First-principles data

Q: What does PBE give for tetragonal MoWO6 [P4mm] ((001)-plane biaxial strain: -1.5%) (remark: without LO-TO splitting)?
A: The highest-frequency Γ mode without LO–TO splitting is 1029 cm^-1.

Q: What does GFN1-xTB (tight binding) give for Al4P2AsSb [Pmm2] (-1.5% uniaxial strain along [001]) (remark: without LO-TO splitting)?
A: The highest-frequency Γ mode without LO–TO splitting is 412 cm^-1.

Q: What does PBE give for orthorhombic GeSiO4 [Cmmm] (+1.5% axial strain along [100] at fixed cross-section) (remark: without LO-TO splitting)?
A: The highest-frequency Γ mode without LO–TO splitting is 832 cm^-1.

Task: estimate the PET-OMat-S+D3(BJ) (machine-learned potential) result for Cd5SeTe4 [I-4] (remark: without LO-TO splitting).
Answer: highest-frequency Γ mode without LO–TO splitting 175 cm^-1

Task: estimate the PBEsol result for tetragonal Cd2BaPAs [P4mm] (remark: without LO-TO splitting).
Answer: highest-frequency Γ mode without LO–TO splitting 280 cm^-1

Task: estimate the PBE result for Li2CdSiS4 [I-4] (-3% uniaxial strain along [001]) (remark: without LO-TO splitting).
Answer: highest-frequency Γ mode without LO–TO splitting 494 cm^-1

Q: What does LDA give for L10 GaTi (remark: without LO-TO splitting)?
A: The highest-frequency Γ mode without LO–TO splitting is 281 cm^-1.

Q: What does PBEsol give for orthorhombic Zn3CdSeTe3 [Pmm2] (remark: without LO-TO splitting)?
A: The highest-frequency Γ mode without LO–TO splitting is 203 cm^-1.

When TiO2 (P42/mnm) is measured, the highest zone-centre phonon is 826 cm⁻¹ (rutile, single crystal, B2g mode).
Q: What does GFN1-xTB (tight binding) give for rutile (titanium(IV) oxide) (remark: without LO-TO splitting)?
A: The highest-frequency Γ mode without LO–TO splitting is 669 cm^-1.

Experiment gives GaP (F-43m) a highest zone-centre phonon of 367 cm⁻¹ (zinc blende, Raman spectroscopy).
Q: What does r²SCAN give for zinc blende gallium monophosphide (remark: without LO-TO splitting)?
A: The highest-frequency Γ mode without LO–TO splitting is 362 cm^-1.

In the lab, unstrained NaH (Fm-3m) shows a highest zone-centre phonon of 500.3 cm⁻¹ (powder, zone-centre TO phonon).
Q: What does PBE+D3(BJ) give for NaCl-type sodium hydride (+2.4% axial strain along [001] at fixed cross-section) (remark: without LO-TO splitting)?
A: The highest-frequency Γ mode without LO–TO splitting is 570 cm^-1.

Task: estimate the PBE+D3 result for α-SnO [P4/nmm] (+3.6% biaxial strain in the (001) plane, other dimensions held) (remark: without LO-TO splitting).
Answer: highest-frequency Γ mode without LO–TO splitting 364 cm^-1